{"formula": "ScFe2Al2O7", "sg": "C2/c, no. 15", "xc": "PBE+U", "maximum site-projected spin moment [μB]": 4.030}
{"formula": "PbSiF6", "sg": "R-3", "case": "-0.5% biaxial strain in the (10-10) plane", "xc": "DFT (LDA)", "lattice constant c [Å]": 13.87, "mass per unit volume [g/cc]": 5.815, "nearest-neighbor distance averaged over all atoms [Å]": 1.779, "distance from lead to the closest atom in its first coordination shell [Å]": 2.460, "distance from lead to the furthest atom in its first coordination sphere [Å]": 2.467, "out-of-plane strain normal to (10-10) [%]": 0.518}
{"formula": "Ba2TiTaO6", "sg": "P4/mmm, no. 123", "case": "uniaxial strain ε = +1.6% along [001]", "xc": "DFT (r2SCAN)", "cell volume per atom [Å³/atom]": 13.5}
{"formula": "Hf3Si3N8", "sg": "Imm2, no. 44", "case": "P = 4 GPa", "xc": "DFT (r2SCAN)", "distance from hafnium to the furthest atom in its first coordination sphere [Å]": 2.211, "volumetric strain [%]": -1.743}
{"formula": "HfTaNb4N6", "sg": "Pm, no. 6", "case": "uniaxial strain ε = -3.6% along [010]", "xc": "DFT (r2SCAN)", "a-axis lattice constant [Å]": 2.886, "unit cell dimension b [Å]": 5.603, "lattice constant c [Å]": 7.989, "mass per unit volume [g/cc]": 10.65, "nearest-neighbor distance averaged over all atoms [Å]": 2.191, "distance from niobium to the closest atom in its first coordination shell [Å]": 2.173}
{"formula": "Ge2Si", "sg": "C2/m, no. 12", "case": "ε_biax = +1% in the (010) plane, all other strains zero", "xc": "DFT-PBE", "calculated bandgap energy [eV]": 0.31}
{"formula": "Pb4HfO6", "sg": "R-3c, no. 167", "xc": "SevenNet-0 (machine-learned potential)", "formation enthalpy [eV per atom]": -1.63}
{"formula": "SnGeSeTe", "sg": "R3m", "case": "+1% uniaxial strain along [0001]", "xc": "DFT-PBE", "calculated bandgap energy [eV]": 0.44}
{"formula": "K3Cu3As2", "sg": "R-3m", "case": "-1.5% biaxial strain in the (0001) plane", "xc": "DFT (LDA)", "cell volume per atom [Å³/atom]": 22.0}
{"formula": "Cd2Ga2O5", "sg": "P-3m1, no. 164", "case": "P = 4 GPa", "xc": "DFT (LDA)", "cell volume per atom [Å³/atom]": 10.8}
{"formula": "lithium metathioborate (LiBS2)", "sg": "R3m, no. 160", "case": "P = 8 GPa", "xc": "DFT-PBE", "cell volume per atom [Å³/atom]": 13.8}
{"formula": "MgCu2TiO4", "sg": "P-6m2", "xc": "PET-OMat-S (machine-learned potential)", "Voigt–Reuss–Hill shear modulus [GPa]": 21.09, "E_VRH [GPa]": 60.13, "elastic constant C11 [GPa]": 156.7, "elastic constant C12 [GPa]": 142.1, "elastic constant C13 [GPa]": 102.3, "elastic constant C33 [GPa]": 208.8}
{"formula": "rock-salt sodium bromide", "xc": "DFT-PBEsol", "cell volume per atom [Å³/atom]": 26.0, "observed": "volume 26.64 Å³/atom (diffraction)"}
{"formula": "GeSi3", "sg": "R3m, no. 160", "case": "under biaxial strain of -3% in the (0001) plane", "xc": "GW (G0W0@PBE)", "calculated bandgap energy [eV]": 0.71}
{"formula": "PdCdP4", "sg": "Pc, no. 7", "case": "in the PdZnP4 lattice", "xc": "DFT-PBEsol", "nearest-neighbor distance averaged over all atoms [Å]": 2.240, "mean bond length between the Cd site and its 5 nearest neighbours [Å]": 2.594}
{"formula": "purple plague (gold dialuminide)", "xc": "DFT-PBE", "electronic DOS in a window of about ±0.2 eV centered on the Fermi energy [states/eV per atom]": 0.306, "⟨vF⟩ [10⁵ m/s]": 11.01}
{"formula": "Sr2BiTaO6", "sg": "Pmm2", "case": "at 2 GPa", "xc": "DFT (LDA)", "remark": "doubtful", "harmonic mean of the directional hole effective masses [m_0]": 1.127}
{"formula": "Mo2S3Se", "sg": "P3m1, no. 156", "case": "uniaxial strain ε = -2% along [0001]", "xc": "GW (G0W0@PBE)", "remark": "doubtful", "calculated bandgap energy [eV]": 0.92, "observed": "Mo2S3Se (alloy, P63/mmc): optical gap 1.79 eV (1 layer, photoluminescence)"}
{"formula": "Au2AgIn", "sg": "P-6m2", "xc": "DFT-PBEsol", "remark": "doubtful", "⟨vF⟩ [10⁵ m/s]": 10.38}
{"formula": "InAlN2", "sg": "P3m1, no. 156", "case": "[0001] axis strained by +1.5%, remaining dimensions unchanged", "xc": "HSE06@PBE", "calculated minimum direct band gap [eV]": 1.935, "observed": "Al0.5In0.5N (alloy, wurtzite, P63mc): optical gap 2.56 eV (film, sputtered on sapphire, degenerate n-type 10^20-10^21 cm-3, Burstein-Moss shifted)"}
{"formula": "B4N3P", "sg": "Imm2, no. 44", "xc": "PBEsol+D3(BJ)", "remark": "doubtful: it includes the strain energy of another functional's geometry", "formation enthalpy [eV per atom]": -0.53}
{"formula": "PbTi2SnO6", "sg": "P4mm, no. 99", "case": "under biaxial strain of -0.75% in the (110) plane", "xc": "DFT-PBEsol", "harmonic mean of the directional hole effective masses [m_0]": 0.442, "energy relative to the unstrained structure [meV atom⁻¹]": 0.797, "average in-plane stress (σxx + σyy)/2 (tensile > 0) [GPa]": -1.044}
{"formula": "Hg4TeSe3", "sg": "P-43m, no. 215", "xc": "PET-OMAD-S (machine-learned potential)", "bulk modulus K [GPa]": 47}
{"formula": "Mg2SnGeO6", "sg": "R3, no. 146", "xc": "rigid-ion Morse (force field)", "elastic constant C44 [GPa]": 57.74, "isotropic Poisson ratio (VRH)": 0.294, "polycrystalline P-wave velocity [km/s]": 7.188, "aggregate shear-wave velocity VS [km/s]": 3.884, "θD from the mean sound velocity [K]": 586.5}
{"formula": "TaWCr2N2", "sg": "P4mm, no. 99", "xc": "PET-OMat-S (machine-learned potential)", "formation enthalpy [eV per atom]": -0.47}
{"formula": "LiMg2Ag", "sg": "Fm-3m", "xc": "r²SCAN+D4", "cell volume per atom [Å³/atom]": 18.0}
{"formula": "YSc2GaN4", "sg": "C2/m, no. 12", "xc": "PET-MAD-S 1.6 (machine-learned potential)", "cell volume per atom [Å³/atom]": 11.8}
{"formula": "BaGa2H2", "sg": "P-3m1", "case": "-3% uniaxial strain along [0001]", "xc": "DFT-PBEsol", "electronic DOS in a window of about ±0.2 eV centered on the Fermi energy [states/eV per atom]": 0.046, "energy relative to the unstrained structure [meV atom⁻¹]": 2.751, "uniaxial stress (+ tensile, − compressive) [GPa]": -1.528}
{"formula": "Sr4HgCdGe2", "sg": "R-3m", "xc": "PET-MAD-S 1.6 (machine-learned potential)", "lowest optical-branch frequency at the BZ center (negative for an imaginary mode) [cm⁻¹]": 38.00}
{"formula": "rock-salt ScP", "sg": "Fm-3m", "xc": "hybrid DFT (HSE06)", "calculated bandgap energy [eV]": 0.00, "observed": "band gap 1.1 eV (p to d gap)"}
{"formula": "AlBN2", "sg": "P-6m2, no. 187", "xc": "DFT (LDA)", "formation enthalpy [eV per atom]": -0.85}
{"formula": "Ta2O5", "sg": "Cmmm", "xc": "MACE-MPA-0 (machine-learned potential)", "relative energy vs. the Cm polymorph [meV atom⁻¹]": -71.23}